Simulation summary

With r2SCAN, we obtain for Hf2BaO5 (#140) a formation energy of -3.50 eV per atom.
Calculations on TiFeCa2O6 (#14) with r2SCAN+U yield a formation energy of -2.81 eV per atom.
With r2SCAN, we obtain for AlPt2Gd (#62) a formation energy of -1.20 eV per atom.
With r2SCAN, we obtain for MnLaSiN3 (#8) a formation energy of -1.17 eV per atom.
With r2SCAN+U, we obtain for LiMnO2 (Pnma) a formation energy of -2.15 eV per atom. Experimentally, LiMnO2 (Pmmn) has a formation enthalpy of -839.4 kJ/mol (powder, 300 K).
Calculations on Ni3LaB (#74) with r2SCAN yield a formation energy of -0.43 eV per atom.
With r2SCAN, we obtain for InZn2LiSe4 (#7) a formation energy of -0.94 eV per atom.
Calculations on Li2MnAgP2 (I-42d) with r2SCAN yield a formation energy of -0.53 eV per atom.
With PBE, we obtain for LiCu3ZrSe4 (P-43m) a formation energy of -0.73 eV per atom.
With r2SCAN+U, we obtain for K2V7O11 (C2) a formation energy of -2.37 eV per atom.
With r2SCAN+rVV10, we obtain for CsAg2PS4 (I222) a formation energy of -0.58 eV per atom.
With r2SCAN+rVV10, we obtain for K5Na3Pt4As8 (Amm2) a formation energy of -0.56 eV per atom.
With PBE, we obtain for Tb2PdSi3 (Fmmm) a formation energy of -0.91 eV per atom.
With r2SCAN+rVV10, we obtain for Cs2NaI (Fm-3m) a formation energy of -0.74 eV per atom.
Calculations on Pb6TlPd (#87) with r2SCAN yield a formation energy of -0.07 eV per atom.
With r2SCAN, we obtain for Sn2OF5 (#12) a formation energy of -2.49 eV per atom.
Calculations on Al2ZnSiP4 (#82) with r2SCAN yield a formation energy of -0.56 eV per atom.
Calculations on ScFeRbF6 (#119) with r2SCAN yield a formation energy of -3.36 eV per atom.
Calculations on VTaC2 (#194) with r2SCAN yield a formation energy of -0.57 eV per atom.
Calculations on RhSr2BaO5 (#71) with r2SCAN yield a formation energy of -2.38 eV per atom.
Calculations on Be3MgKF9 (#174) with r2SCAN yield a formation energy of -3.51 eV per atom.
Calculations on Ba3AgFeS5 (P-1) with r2SCAN+rVV10 yield a formation energy of -1.63 eV per atom.
Calculations on RbCeCu2F8 (I422) with r2SCAN+U yield a formation energy of -2.91 eV per atom.
Calculations on Ti3W2O11Cl2 (P1) with r2SCAN+rVV10 yield a formation energy of -2.68 eV per atom.
Calculations on VLiK2P2 (#72) with r2SCAN+rVV10 yield a formation energy of -0.69 eV per atom.
With r2SCAN, we obtain for CdHg2S3 (#5) a formation energy of -0.41 eV per atom.
Calculations on BiLuO2I2 (#99) with r2SCAN+rVV10 yield a formation energy of -2.02 eV per atom.
Calculations on tetragonal ferrous chromite with r2SCAN+U yield a formation energy of -2.17 eV per atom. In the lab, FeCr2O4 (Fd-3m) shows a formation enthalpy of -1407.2 kJ/mol.
With r2SCAN+rVV10, we obtain for anti-Ruddlesden–Popper Ca4As2O (I4/mmm) a formation energy of -1.98 eV per atom.
Calculations on elpasolite N2H8NaCrF6 with r2SCAN yield a formation energy of -1.68 eV per atom.
Calculations on MgNd (#221) with PBE yield a formation energy of -0.12 eV per atom.
Calculations on Sn2HgCs2 (#111) with r2SCAN yield a formation energy of -0.15 eV per atom.